Calculated properties

formula & symmetry & theory & shear elastic modulus [GPa] & Young's modulus [GPa] & experimental value \\
\hline
orthorhombic Rh-Au-Zn compound Rh3AuZn4 & Pmmm & r2SCAN & 73 & 193 & - \\
Cd4TeSe2S & I-42m & r2SCAN+rVV10 & 15 & 40 & - \\
orthorhombic chromium iridium boride (Cr2IrB2) & Pnnm & r2SCAN & 143 & 352 & - \\
FeB2 & Pnma & r2SCAN & 255 & 608 & - \\
trigonal titanium vanadium carbide (Ti2VC3) & P-3m1 & r2SCAN & 211 & 507 & - \\
tetragonal lanthanum oxide (La2O) & P4/mmm & r2SCAN & 29 & 77 & - \\
tetragonal strontium dioxide & I4/mmm & r2SCAN & 48.8 & 123 & - \\
trigonal magnesium nickel oxide (MgNi2O3) & P-3m1 & r2SCAN & 113 & 284 & - \\
brownmillerite-type C2A & - & r2SCAN & 85 & 217 & - \\
tetragonal scandium cobalt germanide (ScCo4Ge6) & I-42m & r2SCAN & 66 & 171 & - \\
orthorhombic ZnGeAsP & I2_12_12_1 & r2SCAN & 49 & 122 & - \\
trigonal scandium(III) oxide & P-3m1 & r2SCAN & 42 & 118 & Sc2O3 (Ia-3): shear modulus 90.5 GPa (on a polycrystal), Young's modulus 241.24 GPa (ceramic, transparent, low porosity) \\